DFT results

Tersoff (force field) run on ordered Ge0.25Si0.75 (space group P-4m2, No. 115), ε_biax = -2.4% in the (001) plane finished: volume = 20.1 A^3/atom
PET-OMAD-S (machine-learned potential) run on L12 Zr3Al finished: volume = 20.3 A^3/atom [expt.: volume 21.18 Å³/atom (diffraction)]
r²SCAN run on Pd2AuInSn (space group P3m1, No. 156) finished: volume = 19.3 A^3/atom
r²SCAN run on hcp elemental lithium, ε_[0001] = -3%, uniaxial finished: volume = 20.7 A^3/atom [expt.: unstrained Li (P63/mmc): volume 21.34 Å³/atom (78 K, diffraction)]
GFN1-xTB (tight binding) run on zinc-blende beryllium telluride, ε_biax = -1.6% in the (001) plane finished: volume = 21.0 A^3/atom
LDA run on cubic KSF (space group Fm-3m, No. 225), at 9 GPa finished: volume = 10.9 A^3/atom [expt.: K2SiF6 (Fm-3m) at ambient pressure: volume 14.99 Å³/atom (diffraction)]
GGA-PBEsol run on AgTlI2 (space group I4/mcm, No. 140) finished: volume = 31.8 A^3/atom [expt.: volume 33.30 Å³/atom (diffraction)]
GGA-PBE run on hcp hafnium metal, at 4 GPa finished: volume = 21.7 A^3/atom [expt.: Hf (P63/mmc) at ambient pressure: volume 22.38 Å³/atom (diffraction)]